Volume, by material and method

Ag3Sn (Pmmn). Calculations give 17.51 Å³/atom with DFT (LDA), 19.38 Å³/atom with DFT-PBE and 18.14 Å³/atom with DFT-PBEsol. Experiment gives 18.49 Å³/atom (diffraction).

C10H4Fe2O7S (P-1). Calculations give 12.69 Å³/atom with r2SCAN+rVV10. In the lab it is 14.11 Å³/atom (298 K, diffraction) and 14.08 Å³/atom (298 K, diffraction).

TlSrPS4 (Pnma). Calculations give 25.31 Å³/atom with r2SCAN+rVV10 and 26.16 Å³/atom with DFT (r2SCAN). Experiment gives 25.50 Å³/atom (293 K, diffraction).

C10H5ClF2N2OS (P-1). Calculations give 11.45 Å³/atom with r2SCAN+rVV10, 11.63 Å³/atom with rVV10 and 11.44 Å³/atom with r2SCAN+D3(BJ). Measurements give 12.41 Å³/atom (296 K, diffraction).

rock-salt CaTe. Calculations give 32.48 Å³/atom with hybrid DFT (HSE06), 32.48 Å³/atom with PBE0 and 30.1 Å³/atom with DFT (LDA). In the lab it is 31.93 Å³/atom (diffraction).

Nb2O5 (C2/m). Calculations give 17.37 Å³/atom with DFT (r2SCAN), 17.68 Å³/atom with DFT-PBEsol and 16.71 Å³/atom with r2SCAN+D3(BJ). Measurements give 14.64 Å³/atom (diffraction).

NbRh (Pmma). Calculations give 15.73 Å³/atom with DFT (r2SCAN), 15.95 Å³/atom with DFT-PBE and 15.39 Å³/atom with DFT-PBEsol. Measurements give 15.25 Å³/atom (diffraction).

Ni3P (I-4). Calculations give 10.99 Å³/atom with DFT-PBE, 10.53 Å³/atom with PBE0 and 10.55 Å³/atom with DFT-PBEsol. Experiment gives 10.98 Å³/atom (diffraction).